DFT results

B3LYP predicts that SiO2 (silicon(IV) oxide) in Fd-3m has a theoretical minimum vertical band gap of 7.297 eV. Measurements on SiO2 (P42/mnm) find an optical gap of 8.75 eV (single crystal, 290 K, optical absorption threshold).
DFT-PBE predicts that Sn2SSe in R-3m has a V/N of 26.3 Å³ per atom.
DFT-PBEsol predicts that PtNi3Si4 in Pm has a V/N of 12.6 Å³ per atom.
DFT-PBEsol predicts that rock-salt zirconium(III) nitride (uniaxial strain ∥ [110]: -2.4%, transverse dimensions constant) (remark: without LO-TO splitting) has a highest-frequency Γ mode without LO–TO splitting of 536 cm^-1.
DFT-PBE predicts that hcp Ag in P63/mmc has an electronic density of states near the Fermi level (within about 0.2 eV) of 0.291 states/eV per atom and a ⟨v_F⟩ of 12.80 10⁵ m/s.
DFT-r2SCAN predicts that a freestanding sheet of WTe2 (tungsten(IV) telluride) (biaxial strain ε_∥ = +1%) has an ionization potential of 4.92 eV.
PBE0@PBE gives Al8AsP3Sb4 in R3m (at 3 GPa) a theoretical E_gap of 1.59 eV.
SCAN gives SnGeS2 in P21/m (on the lattice of SnGeSe2) a direction-averaged hole mass m_h (harmonic mean) of 0.508 m₀.
DFT-r2SCAN gives Tl2AuCuO2 in C2/m an electron effective mass of 0.48 m₀.
revPBE predicts that ScIn3B3 in R3m (+4.5% biaxial strain in the (0001) plane, other dimensions held) has an electronic density of states near the Fermi level (within about 0.2 eV) of 0.410 states/eV per atom.
PBE+D3(BJ) predicts that CuAlCl2Br2 in Cm (keeping the CuGaCl2Br2 lattice) (remark: doubtful) has a mean nearest-neighbour (NN) spacing of 2.393 Å.
PET-OMAD-S (machine-learned potential) predicts that K2TaSbO6 in Fm-3m (remark: without LO-TO splitting) has a highest-frequency Γ mode without LO–TO splitting of 855 cm^-1.
HSE06@PBE gives GaBP2 in R3m (+1% (0001) biaxial strain) a theoretical E_gap of 1.31 eV.
PET-OMAD-S (machine-learned potential) gives Pb6Hg2S3Se5 in Pm (remark: without LO-TO splitting) a highest-frequency Γ mode without LO–TO splitting of 293 cm^-1.
DFT-PBE predicts that Ti7Nb in Im-3m has a D_calc of 5.165 g/cm^3, a mean nearest-neighbour (NN) spacing of 2.817 Å, a unit cell dimension a of 6.505 Å and a ⟨d_NN⟩ (Ti site, 8-fold coordination) of 2.817 Å.
DFT-PBE predicts that ZrTiV2Co4Si4 in Pm (+2% (001) biaxial strain) has an electronic density of states near the Fermi level (within about 0.4 eV) of 0.847 states/eV per atom, a strain energy per atom of 10.08 meV/atom and a direction-averaged in-plane stress σ_ip (positive for tension) of 6.072 GPa.